r2SCAN+U gives Mn5CrO8 (C2/m) an average volume per atom of 11.1 A^3/atom.

r2SCAN+U predicts that NaFe(SO4)F (C2/c) has an average volume per atom of 12.0 A^3/atom.

r2SCAN gives AgAlSeS (I2_12_12_1) an average volume per atom of 22.8 A^3/atom.

r2SCAN predicts that zircon-type SmAsO4 has an average volume per atom of 13.8 A^3/atom.

r2SCAN gives ordered MgSn0.5Si0.5N2 (I-42m) an average volume per atom of 12.1 A^3/atom.

r2SCAN predicts that Na10Be4Si4O17 (P-43m) has an average volume per atom of 10.9 A^3/atom.

r2SCAN+U gives ZnMn(SeO4)2 (I-4m2) an average volume per atom of 11.8 A^3/atom.

r2SCAN+U gives layered Li2MnO3 an average volume per atom of 8.2 A^3/atom. Experiment gives it a volume of 8.32 Å³/atom (diffraction).

r2SCAN gives Sm2Tc2O7 (Fd-3m) an average volume per atom of 12.6 A^3/atom.

r2SCAN+rVV10 gives Hf2ZrS6 (C2/m) an average volume per atom of 23.1 A^3/atom.

r2SCAN+U predicts that ZnCoP2O7 (P2_1/c) has an average volume per atom of 11.0 A^3/atom. As measured, it has a volume of 10.92 Å³/atom (294 K, diffraction).

r2SCAN gives CaMg3O4 (Cmmm) an average volume per atom of 10.5 A^3/atom.

r2SCAN+rVV10 gives Bi4MgS7 (Cm) an average volume per atom of 24.6 A^3/atom.

r2SCAN gives La(SeO4)F (C2/m) an average volume per atom of 17.1 A^3/atom.

r2SCAN predicts that BaPdF6 (R-3m) has an average volume per atom of 14.5 A^3/atom.

r2SCAN predicts that Nb3Sb2Te5 (I-43m) has an average volume per atom of 24.2 A^3/atom.

r2SCAN+rVV10 predicts that alpha-HgI2 (P42/nmc) has an average volume per atom of 40.2 A^3/atom. As measured, HgI2 (P42/nmc) has a volume of 39.46 Å³/atom (diffraction).

r2SCAN predicts that Eu2H3Br (P-3m1) has an average volume per atom of 16.9 A^3/atom.

r2SCAN gives CaBi6O4(PO4)4 (P-1) an average volume per atom of 13.5 A^3/atom. When CaBi6O4(PO4)4 (P-1) is measured, the volume is 13.41 Å³/atom (293 K, diffraction).

r2SCAN+U gives brownmillerite Ca2Fe2O5 an average volume per atom of 12.4 A^3/atom. Experimentally, it has a volume of 12.40 Å³/atom (diffraction).

r2SCAN gives Sr3Cu2O6 (I4/mmm) an average volume per atom of 13.3 A^3/atom.

r2SCAN predicts that KScS2 (R-3m) has an average volume per atom of 23.0 A^3/atom. Experimentally, KScS2 (R-3m) has a volume of 22.76 Å³/atom (292 K, diffraction).

r2SCAN predicts that monoclinic AlNbO4 (C2/m) has an average volume per atom of 11.8 A^3/atom.

r2SCAN predicts that Cu6ZnO8 (Fm-3m) has an average volume per atom of 12.2 A^3/atom.

r2SCAN+rVV10 gives Sr3P2S8 (R-3c) an average volume per atom of 25.9 A^3/atom.

r2SCAN+rVV10 predicts that Rb2AgTaS4 (Fddd) has an average volume per atom of 29.0 A^3/atom. In the lab, Rb2AgTaS4 (Fddd) shows a volume of 29.64 Å³/atom (diffraction).

r2SCAN predicts that Y2GeO5 (P2_1/c) has an average volume per atom of 13.4 A^3/atom. Experiment gives Y2GeO5 (C2/c) a volume of 14.09 Å³/atom (300 K, diffraction).

r2SCAN predicts that AgCuF6 (P312) has an average volume per atom of 11.8 A^3/atom.

r2SCAN predicts that RuTe2 (Pa-3) has an average volume per atom of 22.3 A^3/atom. In experiments on it, the volume is 21.75 Å³/atom (diffraction).

r2SCAN gives LaOTeSe2 (P4/nmm) an average volume per atom of 24.0 A^3/atom.

r2SCAN+U predicts that LaFeTeO6 (P-31c) has an average volume per atom of 13.6 A^3/atom.

r2SCAN predicts that Li2SnTeO6 (Pnn2) has an average volume per atom of 10.9 A^3/atom. Measurements on it find a volume of 10.89 Å³/atom (diffraction).